When ordered Ta0.5Nb0.5VO5 [Pm] is calculated with DFT-PBEsol (remark: without LO-TO splitting), the top optical phonon is 976 cm⁻¹.

In the lab, CsSn0.5Ge0.5I3 (alloy, R3m) shows a band gap of 1.5 eV (film, optical absorption). When ordered CsSn0.5Ge0.5I3 [P4/m] is calculated with HSE06@PBE, the calculated band gap is 0.99 eV.

When fcc calcium metal [Fm-3m] is calculated with PBE+D3 (remark: doubtful: it includes the strain energy of another functional's geometry), the energy relative to the I4/mmm structure is -6.08 meV/atom.

When ordered HfS0.25Se1.5Te0.25 [P3m1] (+3% [1-100] uniaxial strain) is calculated with DFT-PBE, the density of states within about 0.4 eV of the Fermi level is 0.118 states/eV per atom.

When SnGeSi4 [Imm2] is calculated with PET-MAD-S 1.6 (machine-learned potential), the bulk modulus is 74 GPa.

When HfPtS4 [P2/m] (+2.4% equibiaxial strain in (100), other strain components zero) is calculated with GW (G0W0 from LDA) (remark: doubtful: the step to a band edge, which was taken from another method's bands, may not hold here), the calculated smallest direct gap is 1.581 eV.

When YPb3 [Pm-3m] is calculated with AM05, the density of states within about 0.2 eV of the Fermi level is 0.594 states/eV per atom and the mean Fermi velocity is 6.454 10⁵ m/s.

When ZnSe (F-43m) is measured, the shear modulus is 29.1 GPa, the Young's modulus is 67.2 GPa (polycrystal, 298 K, chemical vapour deposited), the longitudinal speed of sound is 4.37 km/s and the transverse speed of sound is 2.46 km/s. When ZnSe (sphalerite, F-43m) is measured, the Poisson's ratio is 0.28 (CVD material). When wurtzite zinc monoselenide [P63mc] is calculated with PET-OMat-S+D3(BJ) (machine-learned potential), the shear modulus (Hill average) is 27.22 GPa, the Young's modulus (Hill average) is 71.26 GPa, the energy relative to the zinc blende structure is 3.22 meV/atom, the Poisson's ratio (Hill average) is 0.309, the longitudinal speed of sound in a polycrystal is 4.318 km/s and the transverse speed of sound in a polycrystal is 2.270 km/s.

When Co6FePt7 [P4/mmm] (under an applied pressure of 10 GPa) is calculated with WC, the net moment is 1.19 μB per atom.

We ran PBE+U on Co3F10K [Pma2] and found that its volume is 12.6 Å³ per atom.

Experimentally, In2O3 (Ia-3) has a highest zone-centre phonon of 636 cm⁻¹ (at 10 K, by Raman spectroscopy, on a single crystal). When indium sesquioxide [R3m] is calculated with PET-OMat-S+D3(BJ) (machine-learned potential) (remark: without LO-TO splitting), the top optical phonon is 586 cm⁻¹.

When La3YFe4O12 [Im-3m] (on the lattice of La3YAl4O12) is calculated with DFT-PBEsol, the net moment is 0.53 μB per atom.